First-principles data

| Compound | Symmetry | Case | observed | Theory | Remark | Result |
|---|---|---|---|---|---|---|
| NbWTi2C4 | R3m | - | - | DFT-PBEsol | - | lowest optical phonon at the zone centre (negative if imaginary) 104.2 cm⁻¹ |
| TaCrC | P3m1 | (11-20) plane strained biaxially by +1.5% | - | DFT-HSE06 | - | lowest optical phonon at the zone centre (negative if imaginary) 177.9 cm⁻¹ |
| CsRb3K2As2 | P3m1 | - | - | SevenNet-0 (machine-learned potential) | - | lowest optical phonon at the zone centre (negative if imaginary) 35.87 cm⁻¹ |
| ZnN6 | C2 | (001) plane strained biaxially by -2.4% | - | r²SCAN+D3(BJ)-ATM | - | calculated band gap 3.77 eV |
| Nb4V2Cu3Au | Amm2 | - | - | DFT-r2SCAN | - | mean distance from Cu to its 14 nearest neighbours 2.870 Å |
| Mo2WH3 | Cmcm | - | - | DFT (LDA) | - | volume 8.5 Å³/atom |
| PdNiGe | P4/nmm | +1% uniaxial strain along [110] | - | DFT-PBEsol | - | density of states within about 0.2 eV of the Fermi level 0.168 states/eV per atom; energy relative to the unstrained cell 0.873 meV/atom; uniaxial stress, positive in tension 2.083 GPa |
| Ta2WTi3 | Amm2 | - | - | DFT-r2SCAN | - | phonon-limited resistivity at 300 K 53.3 μΩ cm |
| TaNb2Mo3 | P4/mmm | in the TaW2Mo3 lattice | - | DFT-PBEsol | - | phonon-limited resistivity at 300 K 4.1 μΩ cm |
| MoAu2Cu | P4/mmm | - | - | DFT-HSE06 | doubtful | mean Fermi velocity 6.124 10⁵ m/s |
| Au5In | P-62m | - | - | DFT-r2SCAN | - | volume 18.0 Å³/atom |
| Au2InAlS2Se2 | P1 | - | - | DFT-PBEsol | - | volume 23.1 Å³/atom |
| Ni2CuAl | P4/mmm | - | Ni2CuAl (alloy, Pm-3m): formation enthalpy -155.6 kJ/mol (high-temperature direct reaction calorimetry) | SOGGA11 | - | formation energy -0.38 eV/atom |
| RbK4AuAs2 | R-3m | - | - | DFT-PBEsol | - | shear modulus (Hill average) 7.51 GPa; Young's modulus (Hill average) 19.99 GPa; elastic constant C11 36.14 GPa; elastic constant C12 16.06 GPa; elastic constant C13 6.94 GPa |
| ordered SrS0.25Se0.75 | Pmmm | - | - | r²SCANh+SOC | - | calculated band gap 3.13 eV |
| Li2CuAsS4 | I-42m | - | - | r²SCAN+D3(BJ) | doubtful: it includes the strain energy of another functional's geometry | formation energy -0.77 eV/atom |